Calculated properties

Q: What does r2SCAN meta-GGA give for CdCuInMgSe<sub>4</sub> (No. 8)?
A: The ρ<sub>calc</sub> is 5.027 g/cm3, the avg. NN distance r<sub>NN</sub> is 2.513 Å, the cell length a is 15.49 Å, the b lattice parameter is 4.199 Å, the unit-cell edge length c is 7.240 Å and the conventional-cell β is 117.7 degrees.

Task: estimate the GLLB-SC result for Ag<sub>2</sub>GeHgS<sub>4</sub> (No. 121).
Answer: calculated E<sub>g</sub> (direct) 1.062 eV

Q: What does PET-OMAD-S (machine-learned potential) give for CaLaSe<sub>2</sub> (No. 123)?
A: The bulk modulus K is 59 GPa.

Q: What does r2SCAN meta-GGA give for Be<sub>2</sub>Ge<sub>2</sub>P<sub>3</sub>Sb (No. 5)?
A: The calculated E<sub>g</sub> (direct) is 1.070 eV.

Task: estimate the WC result for NbTaW<sub>2</sub> (No. 71).
Answer: density of states within about 0.4 eV of the Fermi energy 0.752 states/eV per atom

Q: What does SOGGA give for Mg2CuAlSe4 (I-42m) (+1.5% biaxial strain in the (100) plane)?
A: The V/N is 24 Å³/atom.

Task: estimate the SevenNet-0 (machine-learned potential) result for Au<sub>3</sub>Ba<sub>2</sub>O<sub>6</sub>Sr (No. 12).
Answer: V/N 23 Å³/atom

Q: What does HSE06 hybrid DFT give for Mg2Nb2Ti (I4/mmm)?
A: The calculated energy band gap is 0.0 eV.

Q: What does r2SCAN+rVV10 give for AlAs<sub>2</sub>GaIn<sub>3</sub>Sb<sub>3</sub> (No. 8)?
A: The electron band mass is 0.03 mₑ.

Task: estimate the r2SCAN meta-GGA result for C14 Be<sub>2</sub>V.
Answer: V/N 10 Å³/atom

Q: What does DFT (PBEsol) give for BeCd3Se2Te2 (Cmm2)?
A: The isotropic aggregate V<sub>S</sub> is 1.830 km/s and the Debye temperature from elastic wave velocities is 201.9 K.

Q: What does WC give for Si<sub>4</sub>TaTi (No. 8)?
A: The density of states within about 0.2 eV of the Fermi energy is 0.440 states/eV per atom.

Task: estimate the r2SCAN meta-GGA result for Al<sub>7</sub>As<sub>3</sub>P<sub>2</sub>Sb<sub>2</sub> (No. 160).
Answer: cell length a 4.071 Å, unit-cell edge length c 70.04 Å, ρ<sub>calc</sub> 3.563 g/cm3 and avg. NN distance r<sub>NN</sub> 2.460 Å

Task: estimate the MACE-MPA-0+D3(BJ) (machine-learned potential) result for Be2Mg2SeTe3 (P-4m2).
Answer: polycrystalline shear modulus in the Voigt-Reuss-Hill approximation 7.65 GPa, modulus of elasticity (Hill average) 21.89 GPa, elastic modulus C<sub>11</sub> 82.75 GPa, elastic modulus C<sub>12</sub> 21.95 GPa, elastic modulus C<sub>13</sub> 47.35 GPa and elastic modulus C<sub>33</sub> 95.35 GPa

Task: estimate the HSE06 hybrid DFT result for CaTiO3 (R-3).
Answer: enthalpy of formation -3.3 eV/atom
As measured, CaTiO3 (Pnma) has a formation enthalpy of -1660.6 kJ/mol (298 K).

Task: estimate the DFT-LDA result for InTe (Fm-3m).
Answer: density of states within about 0.2 eV of the Fermi energy 0.434 states/eV per atom and average v<sub>F</sub> 10.68 10⁵ m/s

Q: What does DFT (PBEsol) give for CdPRb (No. 129) (constrained to the RbZnP lattice)?
A: The calculated E<sub>g</sub> (direct) is 0.685 eV.

Q: What does WC give for HfZr2Ag (Cmmm)?
A: The density of states within about 0.4 eV of the Fermi energy is 0.875 states/eV per atom.

Task: estimate the PET-OMAD-S (machine-learned potential) result for AlGaIr<sub>2</sub> (No. 123) (remark: without LO-TO splitting).
Answer: highest phonon wavenumber at q = 0 (without LO–TO splitting) 361 cm-1

Q: What does DFT (PBEsol) give for BCoNY (No. 129) (remark: without LO-TO splitting)?
A: The highest phonon wavenumber at q = 0 (without LO–TO splitting) is 916 cm-1.

Task: estimate the HSE06 hybrid DFT result for Co<sub>2</sub>P<sub>2</sub>Y (No. 139) (remark: without LO-TO splitting).
Answer: highest phonon wavenumber at q = 0 (without LO–TO splitting) 404 cm-1

Q: What does r2SCAN+D3(BJ)-ATM give for La2SnSe4 (C2/m)?
A: The average ε<sub>∞</sub> is 8.009 and the zero-frequency electronic refractive index (directional average) is 2.830.

Q: What does LDA+U give for Ga2Ag3Dy (P6/mmm) (cell parameters taken from DyCu3Ga2) (remark: doubtful: the cells may be in different spin or electronic states, so their differences needn't come from the stated change)?
A: The total magnetic moment per atom is 0.9 μB per atom.

Task: estimate the r2SCAN meta-GGA result for La2Co2O3S2 (I4/mmm) (remark: not the ground state).
Answer: total magnetic moment per atom 0.7 μB per atom

Q: What does optB86b-vdW give for AgCu<sub>6</sub>In (No. 187)?
A: The density of states within about 0.2 eV of the Fermi energy is 0.234 states/eV per atom.

Task: estimate the r2SCAN meta-GGA result for Cs2Li2OIBr (I4mm) (remark: doubtful).
Answer: m<sub>h</sub>* (harmonic average over directions) 1.989 mₑ

Task: estimate the PET-OMAD-S (machine-learned potential) result for AuIr<sub>2</sub>Zn<sub>3</sub> (No. 123).
Answer: bulk modulus K 185 GPa

Task: estimate the SevenNet-0 (machine-learned potential) result for AlPd<sub>3</sub> (No. 194).
Answer: V/N 15 Å³/atom

Q: What does HSE06 hybrid DFT give for CaLaPd2As2 (P-3m1) (+3.6% uniaxial strain along [11-20])?
A: The calculated energy band gap is 0.0 eV.

Q: What does PBEsol+DMFT give for FeSc3N (Pm-3m)?
A: The calculated energy band gap is 0.0 eV.

Task: estimate the DFT (PBEsol) result for Rh<sub>2</sub>Sb (No. 225).
Answer: V/N 18 Å³/atom
Experiment gives Rh2Sb (Pnma) a volume of 15.89 Å³/atom (diffraction).

Q: What does DFT (PBEsol) give for Cu<sub>4</sub>InLa<sub>3</sub>O<sub>8</sub> (No. 166)?
A: The electron band mass is 0.46 mₑ.